Simulation summary

| compound | symmetry | case | theory | result | experimental value |
|---|---|---|---|---|---|
| TiVO4(NO3) | Pcca | - | r2SCAN+rVV10 | calculated density 2.76 g/cm3; ΔE vs. competing phases 29 meV per atom; E_coh per atom 5.41 eV atom⁻¹ | - |
| Ca5Fe2N6 | C2/c | - | r2SCAN | shear modulus μ 50 GPa; elastic modulus 128 GPa | - |
| CrB5 | P-6m2 | - | r2SCAN | ΔHf -0.14 eV atom⁻¹ | - |
| MgAl2ZrN4 | Pc | - | r2SCAN | volume per atom 12.1 Å3/atom | - |
| AlF3 (aluminum fluoride) | P6322 | - | r2SCAN | electronic dielectric permittivity εel (r2SCAN meta-GGA) 2.04 | - |
| Mn2NiGa | Fm-3m | - | r2SCAN | volume per atom 13.4 Å3/atom | - |
| CsKLiSb | P-3m1 | - | HSEsol | magnetization M 0.00 μ_B/atom | - |
| Au2RuTe3 | P1 | - | r2SCAN+rVV10 | magnetization M 0.00 μ_B/atom | - |
| NdTh2Sb3Te(010) surface | Cc | - | r2SCAN+rVV10 | surface energy per unit area 1.04 J m-2 | - |
| LaCuSi | P-6m2 | - | r2SCAN | volume per atom 21.4 Å3/atom | LaCuSi (P63/mmc): volume 21.41 Å³/atom (diffraction) |
| K3OsNb2O9 | Cmcm | transition: Néel | HSE06 fit to orders | θCW (HSE06, fit to magnetic configurations) -635 K | - |
| CaCu3Ni2W2O12 | Pn-3 | - | r2SCAN | bulk modulus K 191 GPa | - |
| InVF6 | R-3 | - | r2SCAN | ΔHf -3.05 eV atom⁻¹ | - |
| CuGe2Sb2 | P-3m1 | - | r2SCAN+rVV10 | volume per atom 23.0 Å3/atom | - |
| Y2Cr2S5 | P2/c | - | r2SCAN+rVV10 | site magnetic moment (max.) 3.36 μ_B; magnetization 0.00 T; magnitude of the spin polarisation of the Fermi-level density of states 0.00 %; FM stabilisation energy against the most favourable competing order -32 meV per magnetic atom | - |
| MoFe3Al6Si2 | P4/mmm | - | r2SCAN | shear modulus μ 121.2 GPa; elastic modulus 283 GPa | - |